DFT results

wurtzite cadmium selenide, (10-10) surface, film thickness 18.7 Å | HSE06@PBE | calculated smallest direct gap 1.750 eV [measured: bulk CdSe (P63mc): band gap 1.7 eV (bulk)]
barium metatantalate (BaTa2O6) [Pbam, No. 55], (100) surface, film thickness 12.2 Å | PBEsol | calculated smallest direct gap 3.373 eV [measured: bulk BaTa2O6 (tetragonal, P4/mbm): band gap 3.8 eV]
rutile MgF2 [P42/mnm] | PBE0 | calculated smallest direct gap 10.15 eV [measured: band gap 12.0 eV]
ZrSiC2 [P6_3mc, No. 186], (10-10) surface, film thickness 14.2 Å | HSE06@PBE | calculated smallest direct gap 0.890 eV
Ge5SiP6 [Cm, No. 8], ultrathin sheet, 2-layer slab | PBE+D3(BJ) | calculated smallest direct gap 0.957 eV
scheelite-type zirconium germanate | PBE0@PBE | calculated smallest direct gap 6.595 eV
InSbSe3 [R3m], sheet, 1 layer | PBE+D3(BJ) | calculated smallest direct gap 1.266 eV [measured: bulk InSbSe3 (Pnma): band gap 0.92 eV (optical measurement)]
magnesium metagermanate (MgGeO3) [C2/m, No. 12] | PBE0 | calculated smallest direct gap 5.229 eV [measured: MgGeO3 (Pbca): optical gap 5.68 eV (polycrystal, 295 K, diffuse reflectance)]
SnSiO4 [Pmn21], (100) surface, 6.0 Å film | RPBE | calculated smallest direct gap 1.244 eV
Sr2SeS [P4/mmm, No. 123], (110) surface, film thickness 9.3 Å | HSE06@PBE | calculated smallest direct gap 3.484 eV
Sn2Ge2SeTe3 [Pm] | HSE06@PBE (remark: doubtful: the step to a band edge, which was taken from another method's bands, may not hold here) | calculated smallest direct gap 0.638 eV
Al5P4As [R3m, No. 160], (11-20) surface, film thickness 3.9 Å | LDA | calculated smallest direct gap 2.208 eV